With DFT-r2SCAN, we obtain for Sc₆TeO₁₂ (R3̄) (at 12 GPa) a theoretical lowest direct band-gap energy E_dir of 4.597 eV.
With r2SCAN-L, we obtain for PdPtSi2S6 (Cm) (remark: doubtful: it includes the strain energy of another functional's geometry) an E_f of -0.61 eV atom⁻¹.
With HSE06+D3, we obtain for C₁₀H₁₂N₂O₈S₂ (P1̄) ((001) plane strained biaxially by -2%) an a of 6.601 Å, a unit cell dimension b of 6.898 Å, a cell parameter along the c axis of 8.041 Å, a mass density of 1.703 g/cm^3, a mean nearest-neighbour (NN) spacing of 1.179 Å and a shortest bond length from H to its first coordination sphere of 1.036 Å.
Calculations on La₃Ga₄ (Immm) with DFT-PBEsol yield an E_f of -0.65 eV atom⁻¹.
In experiments on P (Cmce) at ambient pressure, the volume is 19.03 Å³/atom (293 K, diffraction). Calculations on P (Pa3̄) (at 4.5 GPa) with DFT (LDA) yield a mean atomic volume of 13.6 Å³/atom.
Calculations on LaPtGe₂Si (I4mm) with DFT-HSE06 yield a theoretical Eg of 0.00 eV.
As measured, C6F4I2 (P21/c) at ambient pressure has a volume of 17.39 Å³/atom (180 K, diffraction). Calculations on C6F4I2 (P21/c) (at 1 GPa) with r2SCAN+D3(BJ) yield a mean atomic volume of 16.4 Å³/atom.
Calculations on CaCoNiSi2 (I-4m2) with DFT-HSE06 yield an electronic density of states near the Fermi level (within about 0.4 eV) of 0.445 states/eV per atom.
Calculations on Xe (Fmmm) with r2SCAN+rVV10 yield an energy relative to fcc of 29.92 meV/atom.
With DFT-HSE06, we obtain for BaTi2O5 (Pnma) (-0.75% biaxial strain in the (100) plane) a theoretical lowest direct band-gap energy E_dir of 4.709 eV.
With DFT-r2SCAN, we obtain for Sr4Au3Sb (I4/mmm) (+2% biaxial strain in the (001) plane, other dimensions held) a mean nearest-neighbour (NN) spacing of 3.351 Å, a shortest bond length from Sb to its first coordination sphere of 3.427 Å and a maximum distance from Sb to its first-shell neighbors of 3.427 Å.
Calculations on GaTaO₄ (P1) with DFT-PBEsol yield a mean atomic volume of 12.6 Å³/atom.